At the QSGW level, KInO2 [R-3m] shows a calculated Eg^dir of 5.231 eV.
At the LDA level, orthorhombic BaCaMgTe3 [Cmcm, orthorhombic] (+3% biaxial strain in the (100) plane) shows a calculated Eg^dir of 1.657 eV.
When CdSiO3 (P21/c) is measured, the band gap is 5.1 eV (powder, 10 K, synchrotron UV-VUV luminescence excitation edge). At the MS2 level, rhombohedral cadmium metasilicate [R-3, rhombohedral] shows a calculated Eg^dir of 2.755 eV.
At the HSE06 level, rhombohedral barium metasilicate [R-3m, rhombohedral] (-4.5% uniaxial strain along [1-100], other dimensions held) shows a calculated Eg^dir of 6.105 eV.
In the lab, unstrained LiTaO3 (R3c) shows a smallest direct gap of 4.9 eV (298 K). According to PBEsol, ferroelectric lithium tantalate (-1.5% uniaxial strain along [0001]) has a calculated Eg^dir of 3.867 eV.
At the LDA level, hexagonal potassium aluminate [P6_3/mmc, hexagonal] shows a calculated Eg^dir of 4.796 eV.
According to HSE06, Mg2CdZnSe4 [P-42m] (on the lattice of Mg2CdZnS4) has a calculated Eg^dir of 3.232 eV.
At the LDA level, monoclinic fluorosulfonyl azide [Cc, monoclinic] (at 0.5 GPa) shows a calculated Eg^dir of 4.290 eV.
According to PBEsol, tetragonal Zn2GeSiN4 [I-4, tetragonal] has a calculated Eg^dir of 2.512 eV.
At the HISS level, tetragonal LiZn2InSe4 [I-42m, tetragonal] shows a calculated Eg^dir of 2.911 eV, a directionally averaged hole effective mass (harmonic mean) of 0.377 m₀, a VRH shear modulus G of 23.27 GPa, an aggregate Young's modulus Y (VRH) of 60.60 GPa, an elastic stiffness constant C11 of 68.34 GPa and an elastic stiffness constant C12 of 40.65 GPa.
According to DD-r2SCANH, NaBa2AgBr6 [R3] (at 0.5 GPa) has a calculated Eg^dir of 5.882 eV.
According to PBEsol, RbKO2 [C2/c] (+2.25% uniaxial strain along [001], other dimensions held) has a calculated Eg^dir of 2.271 eV.